Q: What does TPSS give for cubic lead zirconate (Pm-3m, cubic)?
A: The volume per atom is 14.4 A^3/atom.
Experimentally, PbZrO3 (Pbam) has a volume of 14.27 Å³/atom (100 K, diffraction).

Q: What does PBE give for rock-salt CdTe (Fm-3m)?
A: The volume per atom is 28.8 A^3/atom.
In the lab, CdTe (F-43m) shows a volume of 34.01 Å³/atom (diffraction).

Q: What does PBE give for TiNbWN<sub>3</sub> (Imm2, orthorhombic)?
A: The volume per atom is 10.2 A^3/atom.

Q: What does rev-vdW-DF2 give for SnCdO<sub>2</sub> (P4mm, tetragonal)?
A: The volume per atom is 17.4 A^3/atom.

Task: estimate the GFN1-xTB (tight binding) result for W<sub>2</sub>MoS<sub>3</sub>Se<sub>3</sub> (Cm, monoclinic) (biaxially strained by -1.6% in the (001) plane).
Answer: volume per atom 17.5 A^3/atom

Task: estimate the PBEsol result for ordered GeSe<sub>0.5</sub>Te<sub>0.5</sub> (P3m1, trigonal) (+0.75% uniaxial strain parallel to [11-20]).
Answer: volume per atom 23.9 A^3/atom

Q: What does GFN1-xTB (tight binding) give for WMo2ReS8 (Cm, #8) (uniaxially strained by -4.5% along [010]) (remark: doubtful: it relaxed to a cell whose proportions differ from the given one's by over 8%)?
A: The volume per atom is 17.0 A^3/atom.

Task: estimate the PW91 result for wurtzite indium arsenide.
Answer: volume per atom 29.6 A^3/atom
In experiments on InAs (F-43m), the volume is 27.79 Å³/atom (diffraction).